Compound & Space group & System & Method & Remark & Result & experimental value \\
\hline
AgIn2S3I & No. 8 & - & DFT-PBEsol & - & V/N 27 Å^3/atom & - \\
AlAsO4 & No. 63 & - & DFT (r2SCAN) & without LO-TO splitting & maximum zone-center phonon frequency (no LO-TO splitting) 951 1/cm & - \\
Mg2Zn4Se4STe & P1 & - & PET-OMAD-S+D3(BJ) (machine-learned potential) & - & E_form -0.8 eV atom⁻¹ & - \\
Ni2PtAg3Bi6 & No. 148 & - & DFT (r2SCAN) & - & lowest q = 0 optical phonon frequency ν_opt (minus sign if imaginary) 54.62 1/cm & - \\
As4S3O & No. 1 & biaxially strained by -1.5% in the (001) plane & r2SCAN+D3(BJ) & - & E_strain 2.761 meV atom⁻¹; average in-plane stress (σxx + σyy)/2 (tensile > 0) -1.345 GPa & - \\
Ti2TaGe & No. 225 & - & LDA (VWN) & - & electronic density of states near the Fermi level (within about 0.2 eV) 0.715 states/eV per atom; avg. Fermi velocity vF 3.435 10⁵ m/s & - \\
Ba3Lu2O7 & I4/mmm & at 6 GPa & r2SCAN+SOC & - & V/N 16 Å^3/atom & - \\
LaAg2Al2 & No. 139 & +2% [110] uniaxial strain & DFT (LDA) & - & V/N 20 Å^3/atom & - \\
In3GaP2As2 & No. 38 & - & CAM-B3LYP & - & V/N 25 Å^3/atom & - \\
9R-ZnS & - & - & Stillinger-Weber (force field) & - & V/N 20 Å^3/atom & ZnS (10-layer polytype, P63mc): volume 19.76 Å³/atom (diffraction) \\
ordered ZrIn0.5Ga0.5 & No. 123 & - & hybrid DFT (HSE06) & - & θD from elastic constants 337.7 K & - \\
In2As & P63/mmc & - & hybrid DFT (HSE06) & - & V/N 24 Å^3/atom & - \\
SrSnSe2 & No. 166 & - & DFT (LDA) & doubtful: it includes the strain energy of another functional's geometry & E_form -1.2 eV atom⁻¹ & - \\
Sc2MoGa5 & No. 107 & - & r2SCAN+rVV10 & - & electronic density of states near the Fermi level (within about 0.2 eV) 0.398 states/eV per atom & - \\
Mg4AuGa & No. 97 & constrained to the Mg4CuGa lattice & hybrid DFT (HSE06) & without LO-TO splitting & maximum zone-center phonon frequency (no LO-TO splitting) 276 1/cm & - \\
ordered PbSe0.75Te0.25 & No. 65 & - & MACE-MPA-0 (machine-learned potential) & - & V/N 32 Å^3/atom & - \\
Ta3NbC2Se4 & No. 8 & - & r2SCAN+D3(BJ) & - & V/N 17 Å^3/atom & - \\
Rb2LiGaF6 & No. 225 & - & hybrid DFT (HSE06) & - & calculated bandgap energy 8.9 eV & - \\
Au2Pb2BiSb & No. 115 & - & AM05 & doubtful & electronic density of states near the Fermi level (within about 0.4 eV) 0.343 states/eV per atom & - \\
Re3S3Se2Te & No. 156 & - & TASK & - & magnetic moment per atom 0.3 μB/atom & - \\
RbNa2TeH & No. 123 & - & mBJ & - & hole conductivity effective mass (directional harmonic mean) 0.913 m_0 & - \\
L21 CrCo2Al & - & biaxially strained by -1% in the (001) plane & rSCAN & - & electronic density of states near the Fermi level (within about 0.2 eV) 0.660 states/eV per atom; avg. Fermi velocity vF 1.921 10⁵ m/s; spin polarization around the Fermi energy 91.21 %; largest atomic spin magnetic moment 1.650 μ_B & - \\
berndtite (SnS2) & No. 164 & +0.8% [11-20] uniaxial strain & rev-vdW-DF2 & - & V/N 23 Å^3/atom & - \\
Ta2NiAl3 & No. 194 & pressure: 10 GPa & hybrid DFT (HSE06) & - & V/N 14 Å^3/atom & - \\